Computed values

Ag3RhCa2 (space group R-3m, No. 166) by r²SCAN → V/N 20.4 Å³/atom
VFeLaCaO6 (space group Pc, No. 7) by r2SCAN+U → V/N 11.5 Å³/atom
Ra2P7I (space group P21/m, No. 11) by r2SCAN+rVV10 → V/N 28.0 Å³/atom
Tl5Br6 (space group C2/m, No. 12) by r2SCAN+rVV10 → V/N 36.0 Å³/atom
BaSrCu2P2 (space group P-3m1) by r²SCAN → V/N 22.0 Å³/atom
In2Hg3Se5S (space group R3, No. 146) by r2SCAN+rVV10 → V/N 28.0 Å³/atom
Pd8CuSi2 (space group C2/m) by r²SCAN → V/N 14.4 Å³/atom
BiRhY (space group F-43m, No. 216) by r²SCAN → V/N 24.3 Å³/atom
Ru2Ga2Cu3CaO12 (space group C2/m, No. 12) by r²SCAN → V/N 10.0 Å³/atom
CmZnAl3 (space group I4mm, No. 107) by r²SCAN → V/N 19.1 Å³/atom
NiB2S4O16 (space group C2/c, No. 15) by r2SCAN+U → V/N 11.7 Å³/atom
Sn2Au3Sb2 (space group C2/m, No. 12) by r2SCAN+rVV10 → V/N 24.5 Å³/atom
MnAl2Sb2P6O24 (space group R-3, No. 148) by r2SCAN+U → V/N 12.1 Å³/atom
TiHgI3 (space group P-6c2, No. 188) by r2SCAN+U+rVV10 → V/N 42.0 Å³/atom
YK3Sb2Se6 (space group C2/m, No. 12) by r2SCAN+rVV10 → V/N 28.8 Å³/atom
PtNaRbCl6 (space group P312, No. 149) by r2SCAN+rVV10 → V/N 29.8 Å³/atom
AgEuFr2F6 (space group Fm-3m, No. 225) by r²SCAN → V/N 20.4 Å³/atom
Ga3Pt4Ba2Sb (space group P-4m2, No. 115) by r²SCAN → V/N 21.8 Å³/atom
In2MgBa (space group R-3m, No. 166) by r²SCAN → V/N 32.9 Å³/atom
Mo6FeNa9O24 (space group R-3, No. 148) by r2SCAN+U → V/N 15.0 Å³/atom
Ir3RuTh2Si4 (space group P-4m2, No. 115) by r²SCAN → V/N 17.3 Å³/atom
AlWMn2 (space group Fm-3m, No. 225) by r²SCAN → V/N 14.3 Å³/atom
Cs2AuBrF8 (space group Immm) by r²SCAN → V/N 19.1 Å³/atom
MgHg3Te4 (space group Pmn21) by r2SCAN+rVV10 → V/N 34.4 Å³/atom
Re3Cu4CaSr8O24 (space group Pm-3m, No. 221) by r²SCAN → V/N 12.7 Å³/atom; vs observed: volume = 12.66 Å³/atom (diffraction)
IrFe2Ta (space group P4/mmm, No. 123) by r²SCAN → V/N 13.6 Å³/atom
Ir2ZnB (space group P63/mmc) by r²SCAN → V/N 12.3 Å³/atom
WF5 (space group C2/c, No. 15) by r2SCAN+U+rVV10 → V/N 13.7 Å³/atom
SnCrRbS4 (space group Pm, No. 6) by r2SCAN+rVV10 → V/N 25.3 Å³/atom
Sn2Pd4Ba3 (space group C2/m, No. 12) by r²SCAN → V/N 27.3 Å³/atom
CaRh2Sn2 (space group I4/mmm) by r²SCAN → V/N 21.7 Å³/atom
Cs2KCoF6 (space group Immm) by r2SCAN+U → V/N 18.2 Å³/atom